GGA-PBEsol gives zinc blende GaN with In on 25% of the cation sites (stress-free, one quasi-random Ga36In12N48 cell) (remark: not checked against measurements) an a of 4.618 angstrom.
GGA-PBEsol predicts that rock salt Al0.75Sc0.25N with Zn on 4.17% of the cation sites and O on 4.17% of the anion sites (stress-free, one quasi-random Al34Sc12Zn2N46O2 cell) (remark: not checked against measurements) has an a of 4.182 angstrom.
GGA-PBEsol gives LiPd (P-6m2, hexagonal) a lattice constant a of 2.7418 angstrom and a unit cell dimension c of 4.1452 angstrom. Experimentally, it has a = 2.751, c = 4.227 Å (diffraction).
DFT-LDA gives SrTiO3 in the perovskite structure with 1 Ta and 1 N substituting for Ti and O, respectively, per 8 f.u. (lowest-energy configuration found, zero stress, space group P1, pseudocubic axes with a ≤ b ≤ c) (remark: not checked against measurements) a lattice constant a of 3.851 angstrom, a cell parameter along the b axis of 3.851 angstrom, a cell length c of 3.916 angstrom, a V/f.u. of 58.07 Å3 and a mean metal–anion–metal bridging angle between octahedra of 169.4 °.
RPBE predicts that titanium aluminide (P4/mmm, tetragonal) (L10 structure) has a lattice constant a of 4.024 angstrom and a unit cell dimension c of 4.104 angstrom.
GGA-PBEsol predicts that zincblende GaN with 16.7% Sc cation substitution (unstressed, disorder represented by a single Ga40Sc8N48 quasirandom cell) has an a of 4.556 angstrom.
r2SCAN+rVV10 predicts that polar o-ZrO2 with 3.12% of the cations replaced by Mg and 1.56% of the O sites left vacant as compensation ((111) film, 0% biaxial strain, one Zr31MgO63 SQS) (remark: not checked against measurements) has an a of 5.264 angstrom, a unit-cell edge b of 5.064 angstrom and a c-axis length of 5.091 angstrom.
r²SCAN predicts that Lu-substituted Al0.75Sc0.25N in the rocksalt structure (Lu cation-site fraction 8.33%) (unstressed, disorder represented by a single Al32Sc12Lu4N48 quasirandom cell) (remark: not checked against measurements) has an a of 4.246 angstrom.